Calculated properties

- CaSc5In6 (Immm): DFT-r2SCAN bare conduction-electron plasma energy Ep 3.09 eV, minimum unscreened plasma energy over polarizations 2.98 eV, position of the lowest plasmon resonance 12.41 eV, absorptance averaged over the solar spectrum in the opaque limit 43 %, luminous transmittance of a 10 nm thick film 22 %, spectral extent of optical hyperbolicity 0.00 eV
- Zr6ZnGa5 (Immm, No. 71): DFT-r2SCAN bare conduction-electron plasma energy Ep 4.97 eV, minimum unscreened plasma energy over polarizations 3.96 eV, position of the lowest plasmon resonance 15.99 eV, absorptance averaged over the solar spectrum in the opaque limit 44 %, luminous transmittance of a 10 nm thick film 26 %, spectral extent of optical hyperbolicity 0.00 eV
- CaMgIr (Pnma, No. 62): DFT-r2SCAN bare conduction-electron plasma energy Ep 3.45 eV, minimum unscreened plasma energy over polarizations 3.26 eV, position of the lowest plasmon resonance 8.33 eV, plasmonic quality factor −ε1/ε2 at 633 nm 0.05, absorptance averaged over the solar spectrum in the opaque limit 43 %, luminous transmittance of a 10 nm thick film 27 %
- BaAg2O3 (Pmmn): DFT-r2SCAN bare conduction-electron plasma energy Ep 3.72 eV, minimum unscreened plasma energy over polarizations 0.29 eV, position of the lowest plasmon resonance 2.92 eV, interband threshold energy Eib 2.99 eV, transparency window width above the plasmon energy 0.07 eV, absorptance averaged over the solar spectrum in the opaque limit 58 %
- Ca2La2Zn3 (R-3m, No. 166): DFT-r2SCAN bare conduction-electron plasma energy Ep 2.09 eV, minimum unscreened plasma energy over polarizations 1.53 eV, position of the lowest plasmon resonance 11.28 eV, plasmonic quality factor −ε1/ε2 at 633 nm 0.40, absorptance averaged over the solar spectrum in the opaque limit 41 %, luminous transmittance of a 10 nm thick film 32 %
- La3Bi2Se (P-3m1, No. 164): r2SCAN+rVV10 bare conduction-electron plasma energy Ep 2.79 eV, minimum unscreened plasma energy over polarizations 2.15 eV, position of the lowest plasmon resonance 11.20 eV, absorptance averaged over the solar spectrum in the opaque limit 64 %, luminous transmittance of a 10 nm thick film 40 %, spectral extent of optical hyperbolicity 0.00 eV
- AgSn4Se5 (I4/m, No. 87): r2SCAN+rVV10 bare conduction-electron plasma energy Ep 3.31 eV, minimum unscreened plasma energy over polarizations 2.74 eV, position of the lowest plasmon resonance 15.58 eV, absorptance averaged over the solar spectrum in the opaque limit 48 %, luminous transmittance of a 10 nm thick film 12 %, spectral extent of optical hyperbolicity 0.00 eV
- Sc2SnS (R-3m, No. 166): DFT-r2SCAN bare conduction-electron plasma energy Ep 3.76 eV, minimum unscreened plasma energy over polarizations 2.64 eV, position of the lowest plasmon resonance 16.48 eV, plasmonic quality factor −ε1/ε2 at 633 nm 0.22, absorptance averaged over the solar spectrum in the opaque limit 42 %, luminous transmittance of a 10 nm thick film 29 %
- Sr2YPd4Sn3 (P-4m2, No. 115): DFT-r2SCAN bare conduction-electron plasma energy Ep 3.37 eV, minimum unscreened plasma energy over polarizations 2.08 eV, position of the lowest plasmon resonance 12.01 eV, plasmonic quality factor −ε1/ε2 at 633 nm 0.56, absorptance averaged over the solar spectrum in the opaque limit 42 %, luminous transmittance of a 10 nm thick film 45 %
- Sr2Ni4InAs3 (P-4m2, No. 115): DFT-r2SCAN bare conduction-electron plasma energy Ep 4.15 eV, minimum unscreened plasma energy over polarizations 3.46 eV, position of the lowest plasmon resonance 14.78 eV, plasmonic quality factor −ε1/ε2 at 633 nm 0.40, absorptance averaged over the solar spectrum in the opaque limit 45 %, luminous transmittance of a 10 nm thick film 46 %
- Sr2In7Ge (P-4m2, No. 115): DFT-r2SCAN bare conduction-electron plasma energy Ep 4.18 eV, minimum unscreened plasma energy over polarizations 1.54 eV, position of the lowest plasmon resonance 11.04 eV, plasmonic quality factor −ε1/ε2 at 633 nm 0.00, absorptance averaged over the solar spectrum in the opaque limit 37 %, luminous transmittance of a 10 nm thick film 17 %
- Mg2Pt3Al (P-3m1, No. 164): DFT-r2SCAN bare conduction-electron plasma energy Ep 7.72 eV, minimum unscreened plasma energy over polarizations 7.56 eV, position of the lowest plasmon resonance 18.07 eV, plasmonic quality factor −ε1/ε2 at 633 nm 0.74, absorptance averaged over the solar spectrum in the opaque limit 27 %, luminous transmittance of a 10 nm thick film 34 %
- Ta3RuRh2 (P4/mmm, No. 123): DFT-r2SCAN bare conduction-electron plasma energy Ep 6.14 eV, minimum unscreened plasma energy over polarizations 5.15 eV, position of the lowest plasmon resonance 9.98 eV, absorptance averaged over the solar spectrum in the opaque limit 38 %, luminous transmittance of a 10 nm thick film 17 %, spectral extent of optical hyperbolicity 0.00 eV
- Ti5Mn4Au (P4/mmm, No. 123): DFT-r2SCAN bare conduction-electron plasma energy Ep 3.66 eV, minimum unscreened plasma energy over polarizations 3.39 eV, position of the lowest plasmon resonance 10.13 eV, absorptance averaged over the solar spectrum in the opaque limit 42 %, luminous transmittance of a 10 nm thick film 20 %, spectral extent of optical hyperbolicity 0.00 eV
- Ta3Se4 (P63/m): DFT-r2SCAN bare conduction-electron plasma energy Ep 1.96 eV, minimum unscreened plasma energy over polarizations 0.61 eV, position of the lowest plasmon resonance 21.34 eV, absorptance averaged over the solar spectrum in the opaque limit 61 %, luminous transmittance of a 10 nm thick film 33 %, spectral extent of optical hyperbolicity 0.25 eV
- Y8IrGe3Te4 (R-3m, No. 166): r2SCAN+rVV10 bare conduction-electron plasma energy Ep 1.65 eV, position of the lowest plasmon resonance 14.92 eV, absorptance averaged over the solar spectrum in the opaque limit 60 %, luminous transmittance of a 10 nm thick film 42 %, spectral extent of optical hyperbolicity 0.00 eV, average interband ε₂ between 800 and 2500 nm 14
- SrCuGaAl (R3m, No. 160): DFT-r2SCAN bare conduction-electron plasma energy Ep 4.85 eV, minimum unscreened plasma energy over polarizations 4.09 eV, position of the lowest plasmon resonance 12.14 eV, plasmonic quality factor −ε1/ε2 at 633 nm 0.22, absorptance averaged over the solar spectrum in the opaque limit 43 %, luminous transmittance of a 10 nm thick film 35 %
- Pd13S3 (Fd-3m, No. 227): DFT-r2SCAN bare conduction-electron plasma energy Ep 2.85 eV, plasmonic quality factor −ε1/ε2 at 633 nm 0.20, absorptance averaged over the solar spectrum in the opaque limit 39 %, luminous transmittance of a 10 nm thick film 28 %, average interband ε₂ between 800 and 2500 nm 47
- Y5PtAg2 (Pbam, No. 55): DFT-r2SCAN bare conduction-electron plasma energy Ep 2.21 eV, minimum unscreened plasma energy over polarizations 1.57 eV, position of the lowest plasmon resonance 12.06 eV, plasmonic quality factor −ε1/ε2 at 633 nm 0.34, absorptance averaged over the solar spectrum in the opaque limit 44 %, luminous transmittance of a 10 nm thick film 36 %
- alpha-titanium (P63/mmc, No. 194): DFT-r2SCAN bare conduction-electron plasma energy Ep 3.93 eV, minimum unscreened plasma energy over polarizations 3.87 eV, position of the lowest plasmon resonance 6.45 eV, plasmonic quality factor −ε1/ε2 at 633 nm 0.03, absorptance averaged over the solar spectrum in the opaque limit 40 %, luminous transmittance of a 10 nm thick film 16 %; vs lab value: plasma energy = 2.52 eV (Drude fit by eye to infrared optical constants)
- Ti6As2O (C2/m, No. 12): DFT-r2SCAN bare conduction-electron plasma energy Ep 2.69 eV, minimum unscreened plasma energy over polarizations 1.98 eV, position of the lowest plasmon resonance 18.70 eV, plasmonic quality factor −ε1/ε2 at 633 nm 0.02, absorptance averaged over the solar spectrum in the opaque limit 44 %, luminous transmittance of a 10 nm thick film 22 %
- CaY (R-3m, No. 166): DFT-r2SCAN bare conduction-electron plasma energy Ep 2.42 eV, minimum unscreened plasma energy over polarizations 2.16 eV, position of the lowest plasmon resonance 10.28 eV, plasmonic quality factor −ε1/ε2 at 633 nm 0.60, absorptance averaged over the solar spectrum in the opaque limit 41 %, luminous transmittance of a 10 nm thick film 38 %
- Ti4TaAl3 (P4/mmm, No. 123): DFT-r2SCAN bare conduction-electron plasma energy Ep 2.52 eV, minimum unscreened plasma energy over polarizations 1.74 eV, position of the lowest plasmon resonance 17.08 eV, absorptance averaged over the solar spectrum in the opaque limit 40 %, luminous transmittance of a 10 nm thick film 20 %, spectral extent of optical hyperbolicity 0.00 eV
- Sr3Ga2Si3 (Cmcm, No. 63): DFT-r2SCAN bare conduction-electron plasma energy Ep 2.66 eV, minimum unscreened plasma energy over polarizations 1.91 eV, position of the lowest plasmon resonance 12.67 eV, absorptance averaged over the solar spectrum in the opaque limit 54 %, luminous transmittance of a 10 nm thick film 32 %, spectral extent of optical hyperbolicity 0.00 eV
- Mg4Pt3Ag (R-3m): DFT-r2SCAN bare conduction-electron plasma energy Ep 6.74 eV, minimum unscreened plasma energy over polarizations 6.65 eV, position of the lowest plasmon resonance 14.86 eV, plasmonic quality factor −ε1/ε2 at 633 nm 0.89, absorptance averaged over the solar spectrum in the opaque limit 23 %, luminous transmittance of a 10 nm thick film 28 %
- Y4PNSe2 (P2/m, No. 10): DFT-r2SCAN bare conduction-electron plasma energy Ep 3.48 eV, minimum unscreened plasma energy over polarizations 2.77 eV, position of the lowest plasmon resonance 16.60 eV, absorptance averaged over the solar spectrum in the opaque limit 62 %, luminous transmittance of a 10 nm thick film 71 %, spectral extent of optical hyperbolicity 0.00 eV
- ZrFe4Pt (F-43m, No. 216): DFT-r2SCAN bare conduction-electron plasma energy Ep 2.98 eV, position of the lowest plasmon resonance 16.06 eV, plasmonic quality factor −ε1/ε2 at 633 nm 0.18, absorptance averaged over the solar spectrum in the opaque limit 38 %, luminous transmittance of a 10 nm thick film 19 %, average interband ε₂ between 800 and 2500 nm 49
- V6WAl (Pm-3, No. 200): DFT-r2SCAN bare conduction-electron plasma energy Ep 2.68 eV, position of the lowest plasmon resonance 21.62 eV, plasmonic quality factor −ε1/ε2 at 633 nm 0.29, absorptance averaged over the solar spectrum in the opaque limit 34 %, luminous transmittance of a 10 nm thick film 18 %, average interband ε₂ between 800 and 2500 nm 77
- Zr2Nb3W (R-3m, No. 166): DFT-r2SCAN bare conduction-electron plasma energy Ep 4.61 eV, minimum unscreened plasma energy over polarizations 4.46 eV, position of the lowest plasmon resonance 10.24 eV, absorptance averaged over the solar spectrum in the opaque limit 36 %, luminous transmittance of a 10 nm thick film 12 %, spectral extent of optical hyperbolicity 0.00 eV
- Ti2Ni9Al (P4/mmm, No. 123): DFT-r2SCAN bare conduction-electron plasma energy Ep 2.47 eV, minimum unscreened plasma energy over polarizations 2.24 eV, position of the lowest plasmon resonance 13.40 eV, plasmonic quality factor −ε1/ε2 at 633 nm 0.19, absorptance averaged over the solar spectrum in the opaque limit 36 %, luminous transmittance of a 10 nm thick film 12 %
- HfTiAsP (P-3m1, No. 164): DFT-r2SCAN bare conduction-electron plasma energy Ep 2.81 eV, minimum unscreened plasma energy over polarizations 2.13 eV, position of the lowest plasmon resonance 19.64 eV, absorptance averaged over the solar spectrum in the opaque limit 46 %, luminous transmittance of a 10 nm thick film 27 %, spectral extent of optical hyperbolicity 0.00 eV
- Ca3In4Ge2 (P-62m, No. 189): DFT-r2SCAN bare conduction-electron plasma energy Ep 3.73 eV, minimum unscreened plasma energy over polarizations 3.67 eV, position of the lowest plasmon resonance 12.16 eV, absorptance averaged over the solar spectrum in the opaque limit 41 %, luminous transmittance of a 10 nm thick film 15 %, spectral extent of optical hyperbolicity 0.00 eV